Cu2SiS3 (space group Cmc21); DFT-HSE06; calculated E$_{g}$ (direct): 2.63 eV; vs experiment: Cu2SiS3 (Cc): band gap = 2.56 eV (powder)
orthorhombic HgBaGeTe$_{4}$ (space group Ama2); HSEsol; calculated E$_{g}$ (direct): 1.15 eV; calculated SOC-corrected band gap: 0.78 eV; volumetric mass density: 6.10 g cm⁻³
monoclinic Zn$_{2}$TeS (space group Cm); DFT-HSE06; calculated E$_{g}$ (direct): 2.15 eV
cotunnite-type PbBr2 (space group Pnma); DFT-HSE06; calculated E$_{g}$ (direct): 4.17 eV; calculated SOC-corrected band gap: 3.41 eV; vs experiment: band gap = 4.1 eV (8 K, two-photon excitation spectroscopy)
BiGaO3 (space group R3c); DFT-HSE06; calculated E$_{g}$ (direct): 4.57 eV; calculated SOC-corrected band gap: 4.03 eV; volumetric mass density: 8.89 g cm⁻³; E$_{compound}$ − E$_{competing}$ phases: 74 meV per atom
Cu3In2GaSe6 (space group C2); DFT-HSE06; calculated E$_{g}$ (direct): 1.00 eV; volumetric mass density: 5.57 g cm⁻³; E$_{compound}$ − E$_{competing}$ phases: 3 meV per atom
Cs2MgFe(CN)6 (space group Fm-3m); DFT-HSE06; calculated E$_{g}$ (direct): 6.02 eV; calculated SOC-corrected band gap: 5.77 eV
HfP2O7 (space group P21/c); DFT-HSE06; calculated E$_{g}$ (direct): 7.12 eV
cubic BeCd$_{3}$Se$_{4}$ (space group P$\bar{4}$3m); DFT-HSE06; calculated E$_{g}$ (direct): 2.12 eV
TaBO4 (space group I41/amd); DFT-HSE06; calculated E$_{g}$ (direct): 5.30 eV; calculated SOC-corrected band gap: 5.26 eV; volumetric mass density: 8.04 g cm⁻³; E$_{compound}$ − E$_{competing}$ phases: -56 meV per atom; vs experiment: density = 7.86 g/cm³ (behierite)
ZnAlAsS (space group R3m); r2SCAN+rVV10; calculated E$_{g}$ (direct): 1.79 eV
rock-salt SrTe; DFT-HSE06; calculated E$_{g}$ (direct): 3.29 eV; calculated SOC-corrected band gap: 2.19 eV; vs experiment: smallest direct gap = 3.6 eV (optical spectroscopy)
rhombohedral Sb$_{4}$Te$_{3}$Se$_{3}$ (space group R3m); DFT-HSE06; calculated E$_{g}$ (direct): 0.21 eV; calculated SOC-corrected band gap: 0.11 eV; vs experiment: Sb2Se1.5Te1.5 (alloy): optical gap = 0.09 eV (optical properties)
orthorhombic TaCu$_{3}$Te$_{2}$Se$_{2}$ (space group Cmm2); DFT-HSE06; calculated E$_{g}$ (direct): 2.37 eV; calculated SOC-corrected band gap: 1.74 eV
hexagonal Pb$_{3}$BaO$_{4}$ (space group P$\bar{6}$2c); DFT-HSE06; calculated E$_{g}$ (direct): 2.91 eV
AlSb (space group F-43m); DFT-HSE06; calculated E$_{g}$ (direct): 2.25 eV; calculated SOC-corrected band gap: 1.55 eV; volumetric mass density: 4.20 g cm⁻³; E$_{compound}$ − E$_{competing}$ phases: -289 meV per atom; vs experiment: smallest direct gap = 2.27 eV (300 K), band gap = 1.6 eV (sphalerite, 298 K), density = 4.26 g/cm³ (300 K)